Ag3CuBr8 (space group R-3m); DFT (LDA); computed band gap 0.0 eV
A-type Y2O3 (space group P-3m1); DFT-r2SCAN; shear modulus (Hill average) 51.74 GPa; Young's modulus (Hill average) 139.3 GPa; elastic constant C11 261.6 GPa; elastic constant C12 148.6 GPa; elastic constant C13 100.6 GPa; vs expt.: Y2O3 (cubic, Ia-3): shear modulus = 66.3 GPa, Young's modulus = 173 GPa
LaAlTeSe (space group Pm, No. 6); DFT-HSE06; lattice constant a 4.369 Å; lattice constant b 12.90 Å; lattice constant c 6.127 Å; density 5.718 g/cm³; mean distance to the nearest neighbour 2.732 Å; β of the conventional cell 110.0 °
lithium uranium oxide Li4UO5 (space group I4/m, No. 87), biaxial ε_∥ = +0.75%, (001) plane; DFT-HSE06; volume 10 Å³ per atom
rubidium manganese chloride Rb2MnCl4 (space group I4/mmm, No. 139); DFT-PBEsol; formation energy -1.6 eV per atom
BeCu2SiTe4 (space group I-42m, No. 121); MACE-MPA-0 (machine-learned potential); volume 26 Å³ per atom
calcium nickel oxide CaNiO3 (space group Pm-3m, No. 221); DFT-HSE06; computed band gap 0.0 eV
silver ruthenium nickel carbide AgRuNi2C (space group P4/mmm, No. 123), using the MgRuNi2C cell parameters; DFT-HSE06; computed band gap 0.0 eV
niobium copper telluride Nb4CuTe8 (space group F-43m, No. 216), using the V4CuTe8 cell parameters; PET-OMat-S (machine-learned potential); shear modulus (Hill average) 14.90 GPa; Young's modulus (Hill average) 41.94 GPa; elastic constant C11 112.2 GPa; elastic constant C12 56.94 GPa; elastic constant C44 9.60 GPa; Poisson's ratio (Hill average) 0.407
LiAlSe2 (space group I-42d), -2.4% uniaxial strain along [100]; TASK (remark: doubtful); hole mass (harmonic mean over directions) 0.725 m_e
half-Heusler NiMnSb (space group F-43m), +0.75% biaxial strain in the (001) plane; DFT-PBEsol; volume 17 Å³ per atom; vs expt.: unstrained NiMnSb (F-43m): volume = 17.16 Å³/atom (diffraction)
rubidium chloride RbCl3 (space group R-3m, No. 166), using the KCl3 cell parameters; DFT-HSE06; computed band gap 3.9 eV
thallium potassium indium oxide TlKIn2O2 (space group Cm, No. 8), pressurized to 8 GPa; MGGAC; density of states within about 0.2 eV of the Fermi level 0.110 states/eV per atom
copper oxide CuO (space group R3m, No. 160), biaxial ε_∥ = +1.6%, (0001) plane; DFT-r2SCAN; strain normal to the (0001) plane -1.876 %
low-temperature monoclinic BaBiO3 (space group P21/c, No. 14); DFT-PBEsol; shortest distance from O to its first shell of neighbours 2.140 Å; longest distance from O to its first shell of neighbours 2.294 Å
MgZn3S4 (space group P-43m); TASK; computed band gap 4.1 eV; vs expt.: Zn0.75Mg0.25S (alloy, P63mc): band gap = 3.95 eV (film, 300 K, optical transmission)